Simulation summary

r2SCAN predicts that MoRu (Pmma) has an atomic volume of 14.6 Å3/atom. Stillinger-Weber (force field) predicts that Hg2Zn3S4Se (Imm2) has an atomic volume of 22.4 Å3/atom. PBEsol gives MnP-type nickel monosilicide (Pnma) (uniaxially strained by +1.5% along [010]) an atomic volume of 11.8 Å3/atom. As measured, unstrained NiSi (Pnma) has a volume of 12.15 Å³/atom (diffraction). PBEsol predicts that Cs1 O1 Rb1 (F4̄3m) has an atomic volume of 27.3 Å3/atom. PET-MAD-S 1.6 (machine-learned potential) predicts that Au1 O2 Rh1 (P6₃/mmc) has an atomic volume of 12.7 Å3/atom. PBEsol gives As1 Cl3 F1 Rb1 (P1) ((001) plane strained biaxially by -3%) (remark: doubtful) an atomic volume of 29.1 Å3/atom. r2SCAN predicts that Cu1 Rh1 Ti4 (Cmmm) has an atomic volume of 15.2 Å3/atom. HSE06+D3(BJ) gives Pt3 Se10 Sn1 Zr1 (P3m1) (P = 1.5 GPa) an atomic volume of 20.6 Å3/atom.